First-principles data

beta′-molybdenum trioxide (space group P2₁/c), under +4.5% shear between [010] and [001] / r²SCAN (remark: doubtful: the cell may not be fully relaxed) / lowest optical phonon at the zone centre (negative if imaginary) 51.41 cm⁻¹ / mean electronic relative permittivity 5.435; vs measured: unstrained MoO3 (Pnma): electronic permittivity = 5.7
Ir₂P₂TeS (space group P2₁) / HSE06 / density 10.03 g/cm³ / mean distance to the nearest neighbour 2.323 Å / lattice constant a 5.850 Å / lattice constant b 5.857 Å / lattice constant c 5.857 Å / β of the conventional cell 91.51 °
CsAcSe₂ (space group P6₃/mmc), +1.6% biaxial strain in (112̄0), no Poisson relaxation / r²SCAN / energy relative to the unstrained cell 4.307 meV/atom / mean in-plane stress, positive in tension 1.067 GPa
LaRuGeN (space group P4/nmm) / PBEsol / volume 17.0 Å³/atom
Mg₂AuZn₃ (space group R3̄m) / PET-OMat-S (machine-learned potential) / elastic constant C44 35.09 GPa / Poisson's ratio (Hill average) 0.296 / longitudinal speed of sound in a polycrystal 4.134 km/s / transverse speed of sound in a polycrystal 2.227 km/s / elastic Debye temperature 286.6 K
CaPd₂Au₄ (space group I4/mmm) / HSE06 / theoretical band gap 0.00 eV
BaAg₂SnS₂Se₂ (space group C2), (001) biaxial strain, ε = -1% / HSE06 / longest distance from Ag to its first shell of neighbours 3.191 Å / strain normal to the (001) plane 0.818 %
rocksalt sodium bromide / PBEsol / theoretical band gap 4.08 eV; vs measured: band gap = 7.1 eV
HfSi₅C₄Ge₂ (space group P3m1) / LDA (remark: doubtful: it includes the strain energy of another functional's geometry) / formation energy 0.14 eV/atom
AlCu₃ (space group Pmmm) / PBEsol / bulk modulus 148 GPa
Mg₂CdZnS₄ (space group P4̄m2) / MACE-MPA-0 (machine-learned potential) / elastic constant C44 28.49 GPa / Poisson's ratio (Hill average) 0.341 / longitudinal speed of sound in a polycrystal 5.197 km/s / transverse speed of sound in a polycrystal 2.556 km/s / elastic Debye temperature 299.9 K
BaZnSi₃ (space group I4̄m2) / PET-MAD-S 1.6 (machine-learned potential) / formation energy -0.20 eV/atom
VAl (space group Cmcm) / rSCAN (remark: doubtful: it includes the strain energy of another functional's geometry) / energy relative to the Cmmm structure 110.5 meV/atom
VPt₃ (space group Pm3̄m), +2% axial strain in the [111] direction / vdW-DF-cx / density of states within about 0.2 eV of the Fermi level 1.104 states/eV per atom / spin polarisation near the Fermi level 74.15 % / largest spin moment on one atom 1.402 μB / energy relative to the unstrained cell 6.613 meV/atom / uniaxial stress, positive in tension 7.231 GPa; vs measured: unstrained VPt3 (phase not stated): ordered moment = 1 μB (for V, 1.7 K, atomically ordered)
NaCl-type scandium monoselenide, +2% biaxial strain in (001), no Poisson relaxation / MACE-MPA-0 (machine-learned potential) / lowest optical phonon at the zone centre (negative if imaginary) 163.7 cm⁻¹
Al7P2As5 (space group R3m) / r²SCAN / lowest optical phonon at the zone centre (negative if imaginary) 44.71 cm⁻¹ / mean lattice thermal conductivity at 300 K 55.42 W/(m K) / lattice thermal conductivity across the c axis at 300 K 62.86 W/(m K) / lattice thermal conductivity along the c axis at 300 K 40.54 W/(m K) / mean lattice thermal conductivity at 300 K with a single isotope of each element 55.42 W/(m K)